formula  space group  case  method  remark  result  expt.
InGa₅B₂As₈  R3m  -  r2SCAN  -  atomic volume 21.2 A^3/atom  -
Pb₂Ge₂SSe₃  Cmmm  -  r2SCAN  -  formation energy -0.33 eV atom⁻¹  -
Ba₂Cd₂Sb₂O  I4/mmm  -  SevenNet-l3i5 (machine-learned potential)  -  formation energy -0.93 eV atom⁻¹  -
Zr2Sn  P63/mmc  -  LAK  doubtful: it includes the strain energy of another functional's geometry  formation energy -0.42 eV atom⁻¹  -
NiInGaTe4  I-4  -  LDA  -  mean density of states in a window of roughly ±0.2 eV centred on EF 0.808 states/eV per atom  -
Ti₂PSn  P6₃/mmc  -  PET-MAD-S 1.6 (machine-learned potential)  -  lowest Γ-point phonon frequency excluding acoustic modes (imaginary reported as negative) 83.98 cm^-1  -
C₂H₆Mg  P2₁/c  -  RPA@r2SCAN  -  formation energy -0.06 eV atom⁻¹  -
C5FeSe5  C2/c  -  r2SCAN+rVV10  -  electron effective mass 3.17 m₀  -
Cd₂Sn₂PSb₃  C2  (001) plane strained biaxially by +2.4%  SOGGA  -  E_strain 7.364 meV/atom; average in-plane normal stress (+ tensile, − compressive) 1.615 GPa  -
CaO  Pm3̄m  at a pressure of 2 GPa  HSE06  -  lattice constant a 2.898 Å; density 3.824 g/cm³; mean NN distance 2.510 Å; minimum distance from Ca to its nearest neighbors 2.510 Å; longest Ca bond length in the first coordination shell 2.510 Å; dilatation ΔV/V -1.631 %  CaO (lime, cubic, Fm-3m) at ambient pressure: density 3.32 g/cm³
CmO₂  Fm3̄m  (111) plane strained biaxially by -1.5%  PBEsol+U  -  magnetic moment 2.00 μ_B/atom  -
CdAsP  C2  -  r2SCANh  -  calculated Eg 1.35 eV  -
Mg2Cd2ZnS5  Cm  -  B1WC  -  calculated minimum direct band gap 3.024 eV  -
Sn₂ZrS₃Te₃  P3m1  -  r2SCAN+rVV10  -  atomic volume 27.5 A^3/atom  -
L12 Fe₃Pt  -  uniaxially strained by +4.5% along [110]  v2-sregTM  doubtful: the cells may differ in a second way, such as a distortion that only some of them made, so their differences needn't come from the stated change  mean density of states in a window of roughly ±0.2 eV centred on EF 0.757 states/eV per atom  -
delafossite CuAlO₂  R3̄m  uniaxially strained by -1% along [0001]  LDA  -  electron effective mass 0.76 m₀  -
Sc₃Ni₂Ag  P4/mmm  -  MACE-MPA-0 (machine-learned potential)  -  c44 40.42 GPa; νH 0.312; longitudinal acoustic velocity (polycrystalline average) 5.090 km s⁻¹; transverse sound velocity vt of the polycrystalline aggregate 2.662 km s⁻¹; Debye temperature from elastic constants 342.3 K  -
NpN₂  Fm3̄m  -  PBEsol  -  K0 265 GPa  -
In₂Te₃  Cmc2₁  (001) plane strained biaxially by +1%  HSE06+D3  -  lattice constant a 4.424 Å; lattice parameter b 22.03 Å; c-axis lattice parameter 7.122 Å; density 5.859 g/cm³; mean NN distance 2.809 Å; minimum distance from Te to its nearest neighbors 2.746 Å  unstrained In2Te3 (F-43m): density 5.75 g/cm³
NbMoWPt₂Si₆  P1  ordered P1 structure with 0% unlike-atom pairs  r2SCAN  -  density 9.719 g/cm³; mean NN distance 2.495 Å; lattice constant a 4.739 Å; lattice parameter b 6.566 Å; c-axis lattice parameter 11.16 Å  -
C₇H₈N₄Se  P2₁  -  r2SCAN+D3(BJ)  -  G_VRH 5.18 GPa; Hill-averaged Young's modulus 13.38 GPa; νH 0.292  -
Zr5Te4  I4/m  -1.5% biaxial strain in the (001) plane  r2SCAN  -  out-of-plane strain ε⊥ for the (001) orientation 1.151 %  -
CsRbCa₂Bi₂  P4mm  -  PBEsol  -  calculated Eg 1.03 eV  -
TiSnTaS₆  P3m1  uniaxially strained by -0.5% along [112̄0]  HSE06+D3(BJ)  -  calculated Eg 0.00 eV  -
CoCu₄Al₂  R3̄m  -  SevenNet-0 (machine-learned potential)  -  c44 46.01 GPa; νH 0.352; longitudinal acoustic velocity (polycrystalline average) 4.986 km s⁻¹; transverse sound velocity vt of the polycrystalline aggregate 2.385 km s⁻¹; Debye temperature from elastic constants 343.9 K  -
Nb₄CrOsB₄  P4/m  -  PBEsol+DMFT  -  calculated Eg 0.00 eV  -
α-PbO₂  Pbcn  -  r2SCAN  -  atomic volume 13.8 A^3/atom  volume 13.49 Å³/atom (diffraction)
Cs2NaVI6  P-3m1  -  r2SCAN+SOC  -  magnetic moment 0.20 μ_B/atom  -
NiIrCu6  P4/mmm  +2% biaxial strain in the (001) plane, other dimensions held  SOGGA  -  mean density of states in a window of roughly ±0.2 eV centred on EF 0.754 states/eV per atom; E_strain 10.68 meV/atom; average in-plane normal stress (+ tensile, − compressive) 7.566 GPa  -
Cu₂ZnGeS₂Te₂  C2  (001) plane strained biaxially by +1.2%  r2SCAN  -  calculated minimum direct band gap 0.313 eV  -
Mg3SeTe2  I-4m2  -  PBEsol  -  G_VRH 12.49 GPa; Hill-averaged Young's modulus 33.92 GPa; c11 61.05 GPa; c12 24.86 GPa; c13 34.90 GPa  -
Mg₃Cu₂Zn₂P₄  P3̄m1  -  AM05  -  mean density of states in a window of roughly ±0.4 eV centred on EF 0.065 states/eV per atom  -